CsRbPt3S4 (Cmcm)
functional: r2SCAN
density: 6.482 g/cm³
mean distance to the nearest neighbour: 2.648 Å
lattice constant a: 10.95 Å
lattice constant b: 13.54 Å
lattice constant c: 6.440 Å

BaMnPBi (I4/mmm, No. 139)
functional: PBE
remark: not the ground state
lattice constant a: 4.391 Å
lattice constant c: 23.10 Å
density: 6.446 g/cm³
mean distance to the nearest neighbour: 2.887 Å
shortest distance from P to its first shell of neighbours: 2.453 Å
longest distance from P to its first shell of neighbours: 2.453 Å

IrRhCo2 (R-3m)
functional: PBE
net moment: 1.0 μB per atom

AuCu3-type ScIn3 (Pm-3m, No. 221)
functional: PET-MAD-S 1.6 (machine-learned potential)
volume: 23 Å³ per atom
experimental value: volume = 22.18 Å³/atom (diffraction)